Within DFT (PBEsol), B2 AuLi is found to have an energy of formation of -0.50 eV per atom. MgZnO2 (R3m) (at 8 GPa) was studied in DFT (PBEsol), where its mean electron mass equals 0.26 electron masses. Within GW (G₀W₀@PBE), rhombohedral GeSe (R3m) is found to have a theoretical smallest direct gap of 0.584 eV. Measurements on GeSe (Pnma) find a smallest direct gap of 1.15 eV (single crystal, room-temperature absorption). rhombohedral SnCdO3 (R3c) was studied in DFT (PBEsol), where its longitudinal speed of sound in a polycrystal equals 5.903 km/s, its transverse speed of sound in a polycrystal equals 3.109 km/s and its elastic Debye temperature equals 446.0 K. In the lab, SnCdO3 (perovskite structure, Pnma) shows a longitudinal speed of sound of 6.33 km/s (polycrystal) and a transverse speed of sound of 3.38 km/s (polycrystal). Within DFT (PBEsol), AsNbSe4 (Cmmm) is found to have a density of states at the Fermi level of 0.268 states/eV per atom. Within AM05, TlAuS2 (P63/mmc) is found to have a density of states within about 0.2 eV of the Fermi level of 0.681 states/eV per atom. Within LAK, MoFe2B4 (Immm) (-1.5% uniaxial strain along [001]) is found to have a theoretical band gap of 0.00 eV. Within DFT (PBE), tetragonal SnTiPb2O6 (P4/mmm) (external pressure of 9 GPa) (remark: doubtful) is found to have a mean electron mass of 0.72 electron masses. zinc-blende GaP (F-43m) was studied in DFT (PBE) (remark: without LO-TO splitting), where its top optical phonon equals 343 cm⁻¹. Experimentally, it has a highest zone-centre phonon of 365 cm⁻¹ (zincblende, quoted experimental phonon frequency). trigonal Sn3N4 (P31c) (+1.2% uniaxial deformation along [1-100]) was studied in SevenNet-l3i5 (machine-learned potential), where its energy relative to the unstrained cell equals 0.911 meV/atom and its uniaxial stress, positive in tension equals 1.403 GPa. Within DFT (PBE), hexagonal LiO (P63/mmc) (-0.5% uniaxial strain along [11-20]) (remark: doubtful) is found to have a hole mass (harmonic mean over directions) of 2.680 m_e. Within r²SCAN+SOC, a freestanding sheet of In2TeSe (+1.5% equibiaxial in-plane strain) is found to have a lowest optical phonon at the zone centre (negative if imaginary) of 35.27 cm⁻¹. monoclinic TiHfN2 (C2/m) (R-3m ordered phase) was studied in r2SCAN meta-GGA, where its volume equals 10.6 Å³ per atom. orthorhombic NiCoF4 (Cmmm) was studied in DFT (PBEsol) (remark: doubtful: it includes the strain energy of another functional's geometry), where its energy of formation equals -1.64 eV per atom. Within DFT (PBE), monoclinic NbTaO5 (P2_1/m) (+1.12% shear deformation between [100] and [010]) is found to have a mean electron mass of 0.58 electron masses. orthorhombic GeZr3O8 (Pmm2) was studied in DFT-LDA, where its density equals 6.155 g/cm³, its mean distance to the nearest neighbour equals 1.951 Å, its lattice constant a equals 3.501 Å, its lattice constant b equals 7.000 Å, its lattice constant c equals 5.222 Å and its mean distance from the Ge site to its 8 nearest neighbours equals 2.168 Å. Within rev-vdW-DF2, rhombohedral Bi2MnTe4 (R-3m) (-1.5% (0001) biaxial strain) is found to have a strain normal to the (0001) plane of 1.578 %. monoclinic AlGa5As6 (Cm) (+1.5% (001) biaxial strain) was studied in revPBE+D3, where its mean electron mass equals 0.03 electron masses. trigonal CrNbCN (P3m1) ((11-20) plane strained biaxially by +3%, remaining dimensions unchanged) was studied in DFT (PBE), where its density of states within about 0.2 eV of the Fermi level equals 0.209 states/eV per atom, its energy relative to the unstrained cell equals 39.59 meV/atom and its mean in-plane stress, positive in tension equals 20.52 GPa. Within DFT (PBE), tetragonal CoTi5Sb2 (I4/mcm) (+3% (100) biaxial strain) is found to have a density of states within about 0.4 eV of the Fermi level of 1.331 states/eV per atom, an energy relative to the unstrained cell of 19.45 meV/atom and a mean in-plane stress, positive in tension of 5.552 GPa. cubic ZnSe (F-43m) (with the lattice vectors of ZnS) was studied in PBE0@PBE, where its theoretical smallest direct gap equals 3.876 eV. As measured, unstrained ZnSe (wurtzite, P63mc) has a band gap of 2.8 eV (0 K, direct). Within PET-OMat-S (machine-learned potential), Na2MgSn (P63/mmc) (+3% biaxial strain in the (0001) plane, other dimensions held) is found to have an energy relative to the unstrained cell of 10.96 meV/atom and a mean in-plane stress, positive in tension of 1.931 GPa. Within DFT (PBE), tetragonal CdCaO2 (P4/mmm) ((001) plane strained biaxially by +3.6%, remaining dimensions unchanged) is found to have an energy relative to the unstrained cell of 25.39 meV/atom and a mean in-plane stress, positive in tension of 7.473 GPa. Within DFT (PBEsol), rhombohedral Ge3Si3N8 (R3) (-4.5% (0001) biaxial strain) is found to have a volume of 9.7 Å³ per atom. cubic SnPbO3 (Pm-3m) (with the lattice vectors of PbTiO3) was studied in DFT-LDA, where its theoretical smallest direct gap equals 2.904 eV. Experimentally, unstrained SnPbO3 (Fd-3m) has a band gap of 2.8 eV (powder, UV-vis diffuse reflectance). Within DFT (PBEsol), trigonal K2Sb2Al2O7 (P-3m1) (+2.4% shear deformation between [1-100] and [0001]) (remark: without LO-TO splitting) is found to have a top optical phonon of 987 cm⁻¹. TaMoS2Te2 (P3m1) was studied in DFT-LDA, where its energy of formation equals -0.70 eV per atom. tetragonal Ni2Cu3 (P4/mmm) was studied in revTPSS (remark: doubtful: it includes the strain energy of another functional's geometry), where its energy of formation equals 0.06 eV per atom. orthorhombic ZnCd2Te3 (Imm2) was studied in r2SCAN meta-GGA, where its theoretical smallest direct gap equals 1.280 eV. monoclinic Mn2Cd4Se3Te3 (Pm) was studied in DFT (PBE), where its energy of formation equals -0.42 eV per atom. tetragonal TiLaO2Se (P4/mmm) was studied in DFT (PBE), where its density equals 5.961 g/cm³, its mean distance to the nearest neighbour equals 2.296 Å, its lattice constant a equals 4.064 Å, its lattice constant c equals 5.023 Å and its mean distance from the Se site to its 2 nearest neighbours equals 2.511 Å. rhombohedral Bi2Ag4Sr (R-3m) was studied in SevenNet-l3i5 (machine-learned potential), where its volume equals 25.2 Å³ per atom.